As measured, unstrained NaNiO2 (monoclinic Jahn-Teller distorted layered structure, C2/m) has an ordered moment of 1 μB (powder, for Ni, neutron diffraction). NaNiO₂ in P2₁/c (under +3% shear between [100] and [010]) was studied in HSE12s, where its largest on-site spin moment equals 0.989 μB, its E(ε) − E(0) equals 1.790 meV/atom and its shear component of the stress tensor equals 2.025 GPa.

Within r2SCAN+rVV10, CdV₂Te₄ in C2/m (fixed MgV₂Te₄ cell) is found to have a largest on-site spin moment of 2.193 μB.

Within MS1, InFeF₆ in P-1 is found to have a largest on-site spin moment of 4.301 μB.

cubic MnZrF₆ (under biaxial strain of -1% in the (001) plane) was studied in optB88-vdW+SOC, where its largest on-site spin moment equals 4.565 μB and its highest atom-resolved orbital moment mL in absolute value equals 0.002 μB.

Sr2CuPdCl8 in Fmmm was studied in r2SCAN (remark: not the ground state; doubtful: two programs disagree under PBEsol), where its largest on-site spin moment equals 0.577 μB.

GdGaO₃ in R-3c was studied in HSE06, where its largest on-site spin moment equals 6.934 μB.

La₂InFeO₆ in R-3 was studied in PBEsol+SOC (remark: not the ground state), where its largest on-site spin moment equals 3.954 μB and its highest atom-resolved orbital moment mL in absolute value equals 0.018 μB.

VInAsF₆ in P3 (fixed VInSbF₆ cell) was studied in LDA, where its largest on-site spin moment equals 2.988 μB.

Within HSE06, AgFeI₄ in I-4 (remark: not the ground state) is found to have a largest on-site spin moment of 3.844 μB.

FeO₂ in P4₂nm was studied in mTASK, where its largest on-site spin moment equals 3.414 μB.

Mg₃Mn₂HgTe₆ in P3m1 was studied in r2SCAN (remark: not the ground state), where its largest on-site spin moment equals 4.598 μB.

NaAlVO₄ in I-4 was studied in OFR2, where its largest on-site spin moment equals 0.889 μB.

Within HISS, Na2CoSnO4 in P2/m is found to have a largest on-site spin moment of 2.717 μB.

Within AM05+SOC, SrVF₆ in R-3m is found to have a largest on-site spin moment of 0.956 μB and a highest atom-resolved orbital moment mL in absolute value of 0.090 μB.

PbRuTeO₆ in P312 (under biaxial strain of +2% in the (0001) plane) was studied in r2SCAN, where its largest on-site spin moment equals 1.289 μB, its E(ε) − E(0) equals 9.935 meV/atom and its mean in-plane stress (negative in compression) equals 5.548 GPa.

Within PBEsol, ScNiAs in F-43m (fixed ScPdAs cell) is found to have a largest on-site spin moment of 0.000 μB.

Within HSE06, Ce2O2S in P-3m1 is found to have a largest on-site spin moment of 0.913 μB.

Within PBEsol, MnNiF₆ in R-3 is found to have a largest on-site spin moment of 2.582 μB.

GdVO₄ in P2/c (fixed GdTaO₄ cell) was studied in r2SCANh, where its largest on-site spin moment equals 6.957 μB.

Within TM, NaLaVO₄ in P4/nmm (uniaxial strain ε = -2.25% along [001]) (remark: not the ground state) is found to have a largest on-site spin moment of 0.925 μB.

Within vdW-DF-cx, Co₂GeS₄ in I-42m is found to have a largest on-site spin moment of 1.811 μB.

Within HSE06, CrTiSiC₃ in P3m1 (fixed WTiSiC₃ cell) is found to have a largest on-site spin moment of 2.200 μB.

FrRuF6 in R-3m was studied in PBEsol+SOC, where its largest on-site spin moment equals 2.054 μB and its highest atom-resolved orbital moment mL in absolute value equals 0.038 μB.

Within HSE06, CrCdAlF₆ in P312 is found to have a largest on-site spin moment of 2.595 μB.